At the GGA-PBEsol level, InGaN2 [P-4m2] shows a theoretical largest gap near EF of 0.292 eV and a theoretical electronic gap between occupied and empty levels of 0.292 eV. In experiments on In0.5Ga0.5N (alloy, wurtzite, P63mc), the band gap is 1.75 eV (film, 295 K, optical absorption).